{"formula": "Zr-Ru-Co compound ZrRuCo4", "sg": "F-43m", "case": "-2% biaxial strain in the (001) plane", "xc": "DFT-PBEsol", "V/N [Å³ per atom]": 12.2}
{"formula": "Mg2Pb3S3Se2", "sg": "Imm2", "xc": "LAK", "CBM effective mass [mₑ]": 0.35}
{"formula": "Al2 Co1 Mn1 Pt2 Ti2", "sg": "C2", "xc": "PET-OMat-S (machine-learned potential)", "remark": "not the ground state", "heat of formation [eV per atom]": -0.75}
{"formula": "C5H3Cl2HgI2N", "sg": "C2/c", "xc": "rVV10", "V/N [Å³ per atom]": 19.1, "expt.": "volume 19.44 Å³/atom (110 K, diffraction)"}
{"formula": "ordered Ba0.25Ca0.75Se", "sg": "Cmmm", "xc": "MACE-MPA-0 (machine-learned potential)", "V/N [Å³ per atom]": 29.4}
{"formula": "lanthanum iridium oxide La6IrO12", "sg": "R-3", "case": "+2% biaxial strain in the (0001) plane", "xc": "DFT-r2SCAN", "lattice parameter a [Å]": 10.51, "c [Å]": 9.764, "volumetric mass density [g/cc]": 6.497, "mean NN distance [Å]": 2.214, "shortest La nearest-neighbour distance [Å]": 2.355, "longest center-to-vertex distance in the La coordination polyhedron [Å]": 2.824}
{"formula": "CuAlOSe", "sg": "P4/nmm", "case": "at 0.5 GPa", "xc": "r2SCAN+rVV10", "relative volume variation [%]": -0.446}
{"formula": "copper manganese oxide CuMnO2", "sg": "P-1", "case": "-2% uniaxial strain along [100]", "xc": "mBJ", "maximum atom-resolved spin moment [μB]": 3.549, "expt.": "unstrained CuMnO2 (triclinic low-temperature crednerite (C-1 setting), P-1): ordered moment 3.03 μB (for Mn, 4 K, neutron powder diffraction)"}
{"formula": "tetragonal TlInTe2", "sg": "I4/mcm", "case": "-1% biaxial strain in the (100) plane", "xc": "PET-OMat-S (machine-learned potential)", "V/N [Å³ per atom]": 34.5, "expt.": "unstrained TlInTe2 (I4/mcm): volume 32.38 Å³/atom (diffraction)"}
{"formula": "S2 Se1 Y4", "sg": "R-3m", "xc": "DFT-PBEsol", "V/N [Å³ per atom]": 23.2}
{"formula": "Lu2Mn2O3Se2", "sg": "I4/mmm", "xc": "TM", "remark": "not the ground state", "total magnetic moment per atom [μB per atom]": 0.82}
{"formula": "silver bismuth telluride AgBiTe2", "sg": "I-42d", "xc": "DFT-r2SCAN", "CBM effective mass [mₑ]": 0.68}
{"formula": "Cl1 H1", "sg": "Pnma", "case": "at 1.5 GPa", "xc": "HSE06+D3", "calculated energy band gap [eV]": 7.42}
{"formula": "Cu1 P2 Si1", "sg": "I-42d", "case": "-1.2% uniaxial strain along [100]", "xc": "SG4", "near-Fermi-level density of states (DOS, window half-width ≈ 0.2 eV) [states/eV per atom]": 0.519, "E_strained − E_unstrained [meV per atom]": -0.290, "σ (uniaxial, tension positive) [GPa]": 0.328}
{"formula": "Cs3PSeS2", "sg": "Cc", "xc": "PET-MAD-S 1.6 (machine-learned potential)", "transverse wave speed c_T in a polycrystalline solid [km s⁻¹]": 1.306, "Debye temperature derived from elastic moduli [K]": 131.4}
{"formula": "zirconium germanide Zr3Ge4", "sg": "Cmcm", "case": "-1% biaxial strain in the (100) plane", "xc": "PET-MAD-S 1.6 (machine-learned potential)", "E_strained − E_unstrained [meV per atom]": 2.620, "average in-plane stress (tensile positive) [GPa]": -2.216}
{"formula": "Mo-Ni-Co compound MoNi3Co2", "sg": "P-6m2", "xc": "PBEsol+DMFT", "largest local d moment surviving at long times in the paramagnet [μB]": 0.999, "max. instantaneous d moment [μB]": 1.741, "QP mass enhancement": 2.315}
{"formula": "β-W", "xc": "EAM (force field)", "V/N [Å³ per atom]": 16.6, "expt.": "volume 16.42 Å³/atom (diffraction)"}
{"formula": "C4H8N2O4", "sg": "C2/m", "xc": "optPBE-vdW", "heat of formation [eV per atom]": -0.59}
{"formula": "TaCo", "sg": "Cmcm", "xc": "OFR2", "V/N [Å³ per atom]": 13.9}
{"formula": "silver indium chloride AgIn2Cl7", "sg": "R-3m", "xc": "SevenNet-0 (machine-learned potential)", "V/N [Å³ per atom]": 25.2}
{"formula": "yttrium vanadium oxide Y3VO6", "sg": "R3", "xc": "CHGNet 0.3.0 (machine-learned potential)", "remark": "without LO-TO splitting", "ω_max(Γ) [cm^-1]": 569}
{"formula": "Br4 C1", "sg": "I-42m", "xc": "TASK", "CBM effective mass [mₑ]": 1.97}
{"formula": "Co-Ag-Cu-Al compound CoAgCuAl5", "sg": "P3m1", "xc": "DFT-HSE06", "remark": "doubtful: it includes the strain energy of another functional's geometry", "heat of formation [eV per atom]": -0.11}